Simulation summary

BiO₆PbSb [P312] was studied in PBEsol0, where its theoretical smallest valence-to-conduction band gap at the same k-point equals 3.023 eV.

Measurements on LiCaAlF6 (P-31c) find a volume of 11.63 Å³/atom (diffraction). Within MACE-MPA-0 (machine-learned potential), LiCAF [P3̄1c] is found to have an average volume per atom of 12.2 Å^3/atom.

Within DFT (PBE), Ir₂TiZn [Fm3̄m] (remark: without LO-TO splitting) is found to have a highest Γ-point phonon frequency of 237 cm⁻¹.

ordered GaSe₀.₅S₀.₅ [P2₁/m] was studied in PET-OMAD-S+D3(BJ) (machine-learned potential), where its ΔHf equals -0.57 eV/atom.

TiSi2N4 [Cc] was studied in GFN1-xTB (tight binding), where its theoretical band gap Eg equals 1.06 eV.

IPPbSr [Pmm2] was studied in PBE0, where its theoretical smallest valence-to-conduction band gap at the same k-point equals 2.382 eV.

Within DFT (PBEsol), B₄N₃P [Cm] (+1.5% biaxial strain in the (001) plane) is found to have an average electron effective mass of 0.43 m₀.

SnMgO2 [P21/m] was studied in DFT (PBEsol), where its harmonic average of the effective mass of holes over crystal directions equals 1.170 m₀.

N₃Sc₂Y [P3̄m1] (-3% biaxial strain in the (0001) plane) was studied in MACE-MPA-0 (machine-learned potential), where its strain energy equals 31.57 meV per atom and its avg. in-plane stress (+ = tension) equals -13.90 GPa.

CCrNNb [P3m1] (+1% biaxial strain in the (11-20) plane) was studied in DFT (PBE), where its unit-cell parameter a equals 2.872 angstrom, its cell length c equals 5.579 angstrom, its D_calc equals 7.180 g/cm³, its nearest-neighbor distance averaged over all atoms equals 2.108 angstrom, its shortest Cr–neighbor distance in the first coordination shell equals 2.059 angstrom and its longest Cr–neighbour distance in the first coordination sphere equals 2.100 angstrom.

GaAlAs2 [P3m1] (at 1 GPa) was studied in DFT (PBE), where its change in cell volume equals -1.498 %.

Within LDA+U, Li2PbTiO4 [I-4m2] (at 4 GPa) is found to have a harmonic average of the effective mass of holes over crystal directions of 0.620 m₀.

AlBSb₂ [P6̄m2] was studied in r2SCAN+rVV10 (remark: doubtful: it includes the strain energy of another functional's geometry), where its ΔHf equals 0.94 eV/atom.

Within PBE+U, cubic rubidium manganese fluoride (+2% biaxial strain in the (001) plane) is found to have an average volume per atom of 16.6 Å^3/atom.

Within MACE-MPA-0 (machine-learned potential), Ag₂Cu₃NiSn₂ [Pm] (+2% uniaxial strain along [001]) is found to have a strain energy of 1.610 meV per atom and an applied uniaxial stress (σ > 0 for tension) of 1.560 GPa.

Within DFT (PBEsol), stannite copper cadmium tin sulfide [I4̄2m] (-1.2% biaxial strain in the (001) plane) is found to have a strain energy of 1.533 meV per atom and an avg. in-plane stress (+ = tension) of -0.916 GPa.